Simulation summary

Task: estimate the DFT-PBEsol result for a Mg-for-Ga substitution (Mg_{Ga}) in zincblende gallium(III) phosphide (dopant: Mg, 6.25%).
Answer: calculated largest gap near E_F 1.488 eV and calculated E_LUMO − E_HOMO 0.000 eV
When GaP (F-43m) is measured, the band gap is 2.25 eV (p-type).

Q: What does DFT-PBE give for the (110) surface of SnS2 (I-42d) (8.7 Å film)?
A: The ionization potential is 6.6 eV.
When SnS2 (P-3m1) is measured, the ionisation energy is 6.44 eV (single crystal, 300 K, slight surface contamination, possible band bending, XPS).

Q: What does rVV10 give for a (11-20) slab of AlBN2 (P3m1, no. 156) (8.6 Å thick film) (remark: doubtful: it includes the strain energy of another functional's geometry)?
A: The surface energy γ is 1.1 J/m2.

Task: estimate the DFT-PBE result for the (100) surface of YNi2Si2 (I4/mmm) (7.9 Å film) (remark: doubtful: it includes the strain energy of another functional's geometry).
Answer: surface energy γ 1.8 J/m2

Q: What does DFT-PBE give for a (110) slab of FeCrB8 (P2/m, no. 10) (9.9 Å thick film) (remark: doubtful)?
A: The average nearest-neighbour interatomic distance is 1.750 Å, the geometric slab thickness excluding atomic radii is 8.446 Å and the min. internuclear distance is 1.633 Å.

Task: estimate the DFT-PBE result for a neutral missing O atom (V_{O}) (next to 2 Li and 4 Mg) in MnMg6LiO8 (P4/mmm, no. 123) (32-atom simulation cell).
Answer: density of states within about 0.4 eV of the Fermi energy 0.122 states/eV per atom, spin polarization P close to the Fermi level 46.38 %, M_tot per cell 9.172 μB and maximum local spin moment 4.388 μB

Task: estimate the PET-OMat-S (machine-learned potential) result for PdAu2 (Cmcm).
Answer: volume per atom 17 Å3/atom

Task: estimate the r2SCAN+SOC result for a sheet of Ge2SbInS5 (P3m1) (1 layer) (remark: doubtful).
Answer: conduction band minimum below the vacuum level 4.7 eV

Q: What does DFT-PBEsol give for a (100) slab of SnNiAg2 (Pmn21, no. 31) (4.6 Å thick film)?
A: The average nearest-neighbour interatomic distance is 2.646 Å, the geometric slab thickness excluding atomic radii is 2.540 Å and the min. internuclear distance is 2.603 Å.

Q: What does DFT-PBEsol give for a (001) slab of Ti4ZrN5 (I4/m, no. 87) (6.4 Å thick film) (remark: doubtful)?
A: The density of states within about 0.2 eV of the Fermi energy is 0.440 states/eV per atom.

Q: What does DFT-PBE give for Al4P2AsSb (Pmm2, no. 25)?
A: The longitudinal wave velocity of the polycrystalline aggregate is 6.134 km s⁻¹, the v_t (polycrystal) is 3.506 km s⁻¹ and the Debye characteristic temperature from elastic data is 404.3 K.

Q: What does HSEsol give for a (11-20) slab of ZnHgTe2 (R3m, no. 160) (8.9 Å thick film)?
A: The calculated lowest direct bandgap is 1.782 eV.

Task: estimate the PET-OMat-S (machine-learned potential) result for Si9Ge3N16 (P1, no. 1).
Answer: Voigt–Reuss–Hill shear modulus 119.0 GPa, VRH Young's modulus 298.4 GPa, max. Γ phonon freq. (computed cell) 996.3 1/cm, E_mix (ref. Ge3N4 and Si3N4, both P31c) 3.681 meV per atom, Hill-averaged Poisson ratio 0.253 and longitudinal wave velocity of the polycrystalline aggregate 9.883 km s⁻¹

Q: What does DFT (LDA) give for a P-for-O substitution (P_{O}) (site 2 of 3) in carbon dioxide (CO2) (Ima2, no. 46) (dopant: P, 4.17%)?
A: The M_tot per cell is 1 μB and the maximum local spin moment is 0.732 μB.

Q: What does DFT-PBE give for magnesium hafnate (MgHfO3) (R-3, no. 148)?
A: The heat of formation is -3.2 eV per atom.

Q: What does DFT (LDA) give for a (101) slab of CuAl2-type diiron boride (6.4 Å thick film) (remark: doubtful: it includes the strain energy of another functional's geometry)?
A: The surface energy γ is 3.4 J/m2.

Q: What does DFT-r2SCAN give for a Ge-for-N substitution (Ge_{N}) (site 1 of 3) in Al2In2N3P (Pmm2, no. 25) (dopant: Ge, 8.33%)?
A: The unit-cell parameter a is 3.432 Å, the lattice parameter b is 3.569 Å, the c-axis length is 10.19 Å, the ⟨d⟩ from the doped site to its 4 NNs is 2.378 Å and the change in average atomic volume is 4.728 %.

Q: What does HSEsol give for low quartz (silicon dioxide)?
A: The calculated lowest direct bandgap is 7.779 eV.
As measured, SiO2 (P42/mnm) has an optical gap of 8.75 eV (single crystal, 290 K, optical absorption threshold).

Task: estimate the DFT-r2SCAN result for nickel hydride (NiH) (Fm-3m, no. 225).
Answer: density of states within about 0.2 eV of the Fermi energy 0.397 states/eV per atom and average v_F 4.321 10⁵ m/s

Q: What does r2SCAN+D4 give for a neutral native Ga interstitial (Ga_{i}) in GaIn3TeSe3 (P3m1, no. 156) (relative to the pure elements, supercell of 32 atoms) (remark: doubtful)?
A: The defect formation enthalpy ΔH_f is 1.5 eV.

Q: What does PET-OMat-S (machine-learned potential) give for a neutral missing Ga atom (V_{Ga}) in GaAlP2 (P-4m2, no. 115) (relative to the pure elements, supercell of 32 atoms)?
A: The defect formation enthalpy ΔH_f is 4.6 eV.

Task: estimate the PBE+D3(BJ) result for a (100) slab of Cs3BrI2 (Cmmm, no. 65) (6.3 Å thick film) (remark: doubtful: it includes the strain energy of another functional's geometry).
Answer: surface energy γ 0.2 J/m2

Q: What does SevenNet-l3i5 (machine-learned potential) give for Zr3C2 (R-3c, no. 167)?
A: The heat of formation is -0.7 eV per atom.

Q: What does DFT-PBE give for a (100) slab of Hf2SrBaO6 (I-42m, no. 121) (11.6 Å thick film)?
A: The conduction band minimum below the vacuum level is 2.1 eV.